With Buckingham (force field), we obtain for TiO$_2$ (No. 227) ((110)-plane biaxial strain: -2.25%) a volume of 25.1 Å³/atom. When unstrained TiO2 (P42/mnm) is measured, the volume is 10.41 Å³/atom (diffraction).
Calculations on Sc$_5$AlN$_6$ (No. 12) with DFT-PBEsol (remark: doubtful: the gap is so narrow that the bands may be crossed or inverted) yield a calculated smallest direct gap of 0.372 eV.
Calculations on orthorhombic tridymite (SiO2) (C2221) with HSE06@PBE yield a calculated band gap of 7.41 eV. Experiment gives SiO2 (α-quartz, P3121) a band gap of 8.9 eV.
With DFT (LDA), we obtain for WPCl (No. 187) (at 1 GPa) a density of states within about 0.2 eV of the Fermi level of 0.628 states/eV per atom.
With DFT-PBE, we obtain for CsPbBr$_3$ (No. 38) a calculated smallest direct gap of 1.937 eV.
Calculations on SnO$_2$ (No. 180) with DFT (LDA) yield a lowest optical phonon at the zone centre (negative if imaginary) of -88.84 cm⁻¹.
With DFT-r2SCAN, we obtain for LiCu7O4 (C2/m) (remark: doubtful) a hole mass (harmonic mean over directions) of 0.512 m_e.
Calculations on an atomically thin sheet of Cu$_2$MnBr$_6$ (under an in-plane biaxial strain of +1.5%) with DFT (LDA) yield a net moment of 0.33 μB/atom.
Calculations on CsTlNb2O7 (P4/mmm) (at 4 GPa) with DFT-PBEsol yield a change in volume of -4.748 %.
Calculations on SrSnO2 (P4mm) with DFT-PBE yield a mean electron mass of 0.39 m_e.
With Stillinger-Weber (force field), we obtain for zinc-blende ZnSe (F-43m) (+2.4% biaxial strain in the (001) plane) a volume of 23.3 Å³/atom. In the lab, unstrained ZnSe (F-43m) shows a volume of 22.76 Å³/atom (diffraction).
Calculations on Cu$_2$TlSe$_2$ (No. 139) with revTPSS yield a density of states within about 0.2 eV of the Fermi level of 0.453 states/eV per atom.
With SevenNet-0+D3(BJ) (machine-learned potential), we obtain for La2YAlO6 (R-3) a volume of 13.1 Å³/atom.
With DFT-PBEsol, we obtain for Ga$_3$AlN$_4$ (No. 215) ((001)-plane biaxial strain: +0.8%) an energy relative to the unstrained cell of 1.090 meV/atom and a mean in-plane stress, positive in tension of 2.028 GPa.
With LAK, we obtain for ZrTi$_2$Pb$_2$Sn$_2$ (No. 69) a density of states within about 0.2 eV of the Fermi level of 0.673 states/eV per atom.
With DFT-PBEsol, we obtain for Mg2TiGeO6 (R3) a volume of 10.0 Å³/atom.
With DFT-PBE, we obtain for Pb2ZrTiO6 (I4/m) a lattice constant a of 5.727 Å, a lattice constant c of 8.199 Å, a density of 8.021 g/cm³ and a mean distance to the nearest neighbour of 2.137 Å.
With SevenNet-0 (machine-learned potential), we obtain for Ba$_2$TiNbS$_6$ (No. 164) a lowest optical phonon at the zone centre (negative if imaginary) of -47.96 cm⁻¹.
Calculations on YGaAl2N4 (Pm) with MACE-MPA-0 (machine-learned potential) yield a volume of 12.7 Å³/atom.
Calculations on AuGaO2 (P63/mmc) (on the lattice of AgGaO2) with PW91 (remark: doubtful) yield a density of states within about 0.2 eV of the Fermi level of 0.054 states/eV per atom.
With DFT (LDA), we obtain for TaP4 (P4/mmm) a density of states within about 0.4 eV of the Fermi level of 0.379 states/eV per atom.
Calculations on HfTi3Si4 (Pm) (+2.4% biaxial strain in the (001) plane) with DFT-PBE yield a volume of 16.0 Å³/atom.
Calculations on CoNi$_2$Si$_6$ (No. 71) ((001)-plane biaxial strain: -2.4%) with DFT (LDA) yield a longest distance from Ni to its first shell of neighbours of 2.313 Å and a strain normal to the (001) plane of 1.893 %.
Calculations on zinc-blende SiGe (No. 216) (-2.25% biaxial strain in (001), no Poisson relaxation) with DFT-HSE06 yield a calculated band gap of 0.95 eV. In experiments on Si0.5Ge0.5 (alloy, amorphous), the optical gap is 1.45 eV (film, hydrogenated a-Si,Ge:H, about 50 at.% Ge, glow discharge, Tauc plot).
Calculations on SiGe$_7$ (No. 25) with DFT-HSE06 (remark: doubtful: the step to a band edge, which was taken from another method's bands, may not hold here) yield a calculated smallest direct gap of 0.789 eV.
Calculations on V$_2$Nb$_3$Ta$_2$C$_7$ (No. 160) with DFT (LDA) yield a density of states within about 0.4 eV of the Fermi level of 0.425 states/eV per atom.
With revPBE, we obtain for PbCaFeNbO$_6$ (No. 216) a net moment of 0.22 μB/atom.
With DFT-PBEsol, we obtain for LaNi$_2$Si$_3$ (No. 191) ((0001)-plane biaxial strain: +2.4%) a density of states within about 0.2 eV of the Fermi level of 0.479 states/eV per atom, an energy relative to the unstrained cell of 12.19 meV/atom and a mean in-plane stress, positive in tension of 5.263 GPa.
Calculations on MnZn$_5$O$_6$ (No. 156) (under uniaxial strain of -1.5% in the [11$\bar{2}$0] direction) with PET-OMat-S (machine-learned potential) yield an energy relative to the unstrained cell of 1.006 meV/atom and a uniaxial stress, positive in tension of -1.709 GPa.
Calculations on ZnSiN$_2$ (No. 160) with DFT-r2SCAN yield a mean electron mass of 0.24 m_e.
With DFT-PBEsol, we obtain for cubic LaTiO$_3$ (No. 221) (at 4 GPa) a lowest optical phonon at the zone centre (negative if imaginary) of 91.94 cm⁻¹.
Calculations on LiTaO$_3$ (No. 167) with DFT (LDA) yield a hole mass (harmonic mean over directions) of 1.612 m_e.